Cu₃Sn₄ (C2/m, No. 12) (shear strain of +1.12% between the [100] and [010] directions) was studied in PET-OMat-S (machine-learned potential), where its frequency of the lowest Γ-point optical mode (negative values denote imaginary frequencies) equals 49.68 cm-1.

Within r²SCAN+D4, rock-salt BaPo is found to have an ε(0) of 12.2.

B27 TiSi (-0.8% (100) biaxial strain) was studied in v2-sregTM, where its N(E) within ~0.2 eV of EF equals 0.294 states/eV per atom.

Within optB86b-vdW, Cu₂HgSnSe₂Te₂ (Fmm2, No. 42) (remark: doubtful: it includes the strain energy of another functional's geometry) is found to have a formation energy per atom of -0.15 eV atom⁻¹.

Cd₂MnSe₃ (P6₃mc, No. 186) (keeping the Cd₂MnS₃ lattice) was studied in HSE06, where its highest spin magnetic moment among all atomic sites equals 4.478 μ_B.

ordered ZnS₀.₂₅Se₀.₇₅ (P3m1, No. 156) was studied in r²SCAN+SOC, where its atomic volume equals 21.9 Å3/atom.

Within EV93, Hf3TiRh4Sb4 (P-43m) (remark: doubtful) is found to have a relative permittivity εr (electronic contribution, averaged over directions) of 16.09 and a zero-frequency electronic refractive index (directional average) of 4.011.

Within PBEsol, ZrVAl₂ (I4/mmm, No. 139) (keeping the TiVAl₂ lattice) is found to have a resistivity–mean free path product in the basal plane of 10.47 10⁻¹⁶ Ω m² and a ρ0 × λ (∥ c) of 10.31 10⁻¹⁶ Ω m².

layered LiNbO₂ (+2% (101̄0) biaxial strain) was studied in HSE06 (remark: without LO-TO splitting), where its highest optical phonon frequency at Γ equals 718 cm-1.

Ba₂GeSe₄ (Ama2, No. 40) was studied in HISS, where its calculated bandgap equals 3.13 eV.

Within r2SCAN, KInGe2O6 (C2/c) is found to have a formation energy per atom of -1.91 eV atom⁻¹.

K₂NaH₂F (Cm, No. 8) was studied in r2SCAN, where its formation energy per atom equals -1.13 eV atom⁻¹.

SrAl₂S₄ (I422, No. 97) (+0.8% (110) biaxial strain) was studied in r2SCAN, where its lattice strain perpendicular to the (110) planes equals -0.539 %.

Sr₃Al₂As₄ (C2/m, No. 12) was studied in HSE06, where its atomic volume equals 27.6 Å3/atom.

Hf₃ZrO (Pm3̄m, No. 221) was studied in r2SCAN (remark: without LO-TO splitting), where its highest optical phonon frequency at Γ equals 432 cm-1.

Ta₂GaB (P6₃/mmc, No. 194) was studied in PET-OMat-S (machine-learned potential), where its G_VRH equals 103.2 GPa, its Young's modulus (Voigt–Reuss–Hill average) equals 256.6 GPa, its elastic stiffness constant C11 equals 279.2 GPa, its elastic stiffness constant C12 equals 101.3 GPa, its elastic stiffness constant C13 equals 112.8 GPa and its elastic stiffness constant C33 equals 285.9 GPa.

EuAgSeF (P4/nmm, No. 129) (under uniaxial strain of +2% in the [110] direction) was studied in r2SCAN, where its atomic volume equals 19.8 Å3/atom. Experimentally, unstrained EuAgSeF (P4/nmm) has a volume of 19.89 Å³/atom (293 K, diffraction).

Within BEEF-vdW, LuSc₂S₄ (C2/m, No. 12) is found to have a N(E) within ~0.4 eV of EF of 0.340 states/eV per atom.

Within PBEsol, Ga₃BNSb₃ (Amm2, No. 38) is found to have a frequency of the lowest Γ-point optical mode (negative values denote imaginary frequencies) of 49.26 cm-1.

Within MS0, VWMo2Si8 (P4/mmm) is found to have a formation energy per atom of -0.24 eV atom⁻¹.

CdSnTeO6 (P312) was studied in r2SCAN (remark: without LO-TO splitting), where its highest optical phonon frequency at Γ equals 684 cm-1.

Cu₅In (C2/m, No. 12) was studied in r2SCAN, where its atomic volume equals 13.1 Å3/atom.

Within r²SCAN+SOC, AuGa₂AlSb₄ (C2/m, No. 12) is found to have a calculated bandgap of 0.00 eV.

Within PBEsol, NbPt3 (P63/mmc) is found to have an elastic stiffness constant C33 of 449.3 GPa, an elastic stiffness constant C44 of 75.34 GPa, a VRH Poisson's ratio of 0.329, an isotropic aggregate VP of 4.833 km/s, an isotropic aggregate VS of 2.438 km/s and a Debye temperature from elastic constants of 327.1 K.

Within PBEsol, LaCoAl (C2/m, No. 12) is found to have an electrical resistivity at 300 K of 54.5 μΩ cm.

Within SevenNet-l3i5 (machine-learned potential), Zr₆AgAuZn₄ (I4/mmm, No. 139) (remark: doubtful: it relaxed to a cell whose proportions differ from the given one's by over 8%) is found to have an isotropic aggregate VS of 1.755 km/s and a Debye temperature from elastic constants of 220.2 K.

NaAlGe (F4̄3m, No. 216) was studied in PBEsol (remark: without LO-TO splitting), where its highest optical phonon frequency at Γ equals 269 cm-1.

Within r2SCAN, Ag2Sc4BiAsSe4 (C222) is found to have a maximum phonon frequency at Γ (simulation cell) of 276.8 cm-1 and an excess enthalpy over a mechanical mixture of I4̄m2 AgSc₂AsSe₂ and I4̄m2 AgSc₂BiSe₂ of 1.447 meV atom⁻¹.

Ba2SSe (R3m) was studied in vdW-DF3-opt1, where its atomic volume equals 33.4 Å3/atom.

Within PBEsol, ordered In₀.₇₅Al₀.₂₅Sb₀.₅As₀.₅ (C2, No. 5) is found to have a formation energy per atom of -0.16 eV atom⁻¹.

Within PBEsol, Cu₃Al (P6₃/mmc, No. 194) is found to have a bulk modulus B0 of 152 GPa.

Within PBEsol, Ta2WSi2 (P4/mbm) (remark: without LO-TO splitting) is found to have a highest optical phonon frequency at Γ of 479 cm-1.